Calculated properties

We ran r2SCAN+rVV10 on a (100) slab of Ag3SnGe3SiP6 (Fmm2) and found that its surface energy per unit area is 1.06 J/m².
When the (111) surface of HgCdAs2P2 (P41) is calculated with r2SCAN (remark: may be polar), the surface energy per unit area is 0.52 J/m².
When a (101) slab of TbScSe2 (C2/m) is calculated with r2SCAN, the surface energy per unit area is 0.56 J/m².
When LiNd2HO3 (Immm) is calculated with r2SCAN (remark: 4f moments left out), the net spin moment is 0.00 μB per atom.
When Ca2CdSb2 (Cmc21) is calculated with r2SCAN+rVV10, the elastic shear modulus is 24 GPa and the modulus of elasticity in tension is 59 GPa.
We ran r2SCAN on Mo4Zn5Ga5 (Cmmm) and found that its elastic shear modulus is 76 GPa and its modulus of elasticity in tension is 191 GPa.
We ran HSE06 on yttrium digermanate (C2/m) and found that its calculated min. direct gap is 5.94 eV, its crystallographic density Dx is 4.66 g/cc and its energy above the convex hull of competing phases is -41 meV atom⁻¹.
We ran perturbation theory (r2SCAN) on BaCu2SnTe4 (P3_121) (temperature: 600, bands: hse06, carriers: electrons, doping: 19) and found that its AMSET input high-frequency relative permittivity is 11.3.
We ran r2SCAN on a (110) slab of Ta5W2Mo2B2 (Cmmm) and found that its E_vac − EF is 3.92 eV.
When Sc3O4 (Cmcm) is calculated with PBEsol, the elastic shear modulus is 100 GPa and the modulus of elasticity in tension is 255 GPa.
We ran r2SCAN on Zn2AsSe (P-4m2) and found that its elastic shear modulus is 23 GPa and its modulus of elasticity in tension is 62 GPa.
When magnesium ferrite (Fd-3m) is calculated with r2SCAN+U, the elastic shear modulus is 74 GPa and the modulus of elasticity in tension is 194 GPa. Experimentally, MgFe2O4 (alloy, Fd-3m) has a shear modulus of 80.1 GPa (ultrasonics at 300 MPa).
We ran r2SCAN on orthorhombic CaVO3 (Pnma) and found that its ΔR between polarizations at 633 nm is 2 points, its ⟨ε2^inter⟩ (λ = 800–2500 nm) is 4.9, its average C_abs/V of a small sphere in water (λ = 700–1350 nm) is 18.9 μm² per μm³ and its average C_abs/V of a small sphere in water (λ = 400–700 nm) is 1.6 μm² per μm³.
When MoReGe3As (Cm) is calculated with r2SCAN, the elastic shear modulus is 104 GPa and the modulus of elasticity in tension is 256 GPa.
When BaRu2H6 (Fd-3m) is calculated with HSE06, the calculated min. direct gap is 2.18 eV.
When Sc5HfIr12Al6 (P-3m1) is calculated with r2SCAN, the net spin moment is 0.00 μB per atom.